KAsF6 (R-3m): theory against experiment

Lattice constant a. In the lab it is 7.352 Å (diffraction). Calculations give 7.529 Å with HSE06 hybrid DFT and 7.453 Å with DFT (PBEsol).

Lattice constant c. In the lab it is 7.235 Å (diffraction). Calculations give 7.204 Å with DFT (PBEsol) and 7.356 Å with HSE06 hybrid DFT.

Volume. Measurements give 14.11 Å³/atom (diffraction). Calculations give 16.06 Å³/atom with MACE-MPA-0 (machine-learned potential), 15.14 Å³/atom with WC, 14.04 Å³/atom with r2SCAN meta-GGA, 13.87 Å³/atom with r2SCAN0, 13.47 Å³/atom with r2SCAN+rVV10, 13.94 Å³/atom with PET-MAD-S 1.6 (machine-learned potential), 15.05 Å³/atom with HSE06 hybrid DFT, 15.73 Å³/atom with DFT (PBE), 14.44 Å³/atom with DFT (PBEsol) and 13.77 Å³/atom with r2SCAN+D3(BJ)-ATM.